Computed values

| compound | symmetry | experiment | functional | formation energy from the elements [eV/atom] |
|---|---|---|---|---|
| tetragonal LaAu₂Ge₂ | I4/mmm | - | r²SCANh | -0.66 |
| orthorhombic Re₃B | Cmcm | - | rev-vdW-DF2 | -0.20 |
| antifluorite Li₂Te | - | formation enthalpy = -85 kcal/mol (298 K) | r2SCAN | -1.20 |
| orthorhombic GdPt | Pnma | formation enthalpy = -218.6 kJ/mol (powder, direct synthesis calorimetry) | rev-vdW-DF2 | -1.25 |
| cubic MnGa₄ | Im3̄m | - | revTPSS | -0.18 |
| alpha-NbO₂ | - | formation enthalpy = -799.3 kJ/mol, or -2.761 eV/atom (298 K) | PBE | -2.54 |
| siderite (FeCO₃) | - | formation enthalpy = -740.6 kJ/mol (298 K) | PBEsol | -1.20 |
| cubic PtAs₂ | Pa3̄ | formation enthalpy = -176 kJ/mol, or -0.607 eV per atom (give or take 0.051, at 298 K, from decomposition pressures by torsion effusion) | LAK | -0.52 |
| C40 NbSi₂ | - | formation enthalpy = -32.1 kcal/mol (298 K) | vdW-DF3-opt2 | -0.55 |
| orthorhombic BaSO₄ | Pnma | formation enthalpy = -1466.5 kJ/mol, or -2.5332 eV/atom (298.15 K, precipitated) | rev-vdW-DF2 | -2.37 |
| tetragonal LaCuOSe | P4/nmm | - | LAK | -2.20 |
| rhombohedral Ni₃TeO₆ | R3 | formation enthalpy = -1265 kJ/mol (powder, 298 K, transpiration vapour pressure) | RPBE | -0.65 |